Simulation summary

Formula, Symmetry, Theory, Result, measured
GdFeO3, Pnma, revPBE, computed VBM–CBM gap 0.74 eV, "band gap 2.21 eV (powder, UV-vis absorption)"
pyrite-type RhSe2, Pa-3, r2SCAN+D4, net magnetization 0.00 μB per atom, -
BaV6O11, #194, HSE06, local spin moment on V 1.53 μ_B, -
Ca3Fe2Si3O12, Ia-3d, optB86b-vdW, elastic tensor component C33 262 GPa; elastic tensor component C44 75.3 GPa; elastic tensor component C66 75.3 GPa, "C44 85 GPa (andradite, garnet, single crystal, 298 K, 96 mol% andradite)"
C14 NbMn2, -, "BEEF-vdW, with its ensemble's spread", formation energy per atom -0.15 eV per atom, "formation enthalpy -45.04 kJ/mol, or -0.1556 eV/atom (C14 Laves, MgZn2-type, 298 K, drop isoperibolic calorimetry in Ni bath)"
huebnerite MnWO4, -, optB86b-vdW, formation energy per atom -2.12 eV per atom, "formation enthalpy -1305 kJ/mol (monoclinic, 298 K)"
UAs2, #129, r2SCAN0, local spin moment on U 2.02 μ_B, "ordered moment 1.61 μB (for U, neutron diffraction)"
Pb2VO2(SeO3)2Cl, #4, r²SCAN, E_coh 4.26 eV per atom, -